Simulation summary

r2SCAN run on Sr8Ca (I4/mmm) finished: μ_0M_s = 0.034 T, spin polarization at the Fermi level = -7 %
r2SCAN run on hexagonal Ba2IrO6 (P6_3mc) finished: μ_0M_s = 0.088 T, spin polarization at the Fermi level = 93 %
r2SCAN run on Sc6CuP2 (P-62m) finished: μ_0M_s = 0.37 T, spin polarization at the Fermi level = 57 %
r2SCAN run on tetragonal Fe2MnAl (P4mm) finished: μ_0M_s = 1.89 T, spin polarization at the Fermi level = -46 % [observed: Fe2MnAl (Fm-3m): saturation moment per atom = 0.395 μB (magnetization)]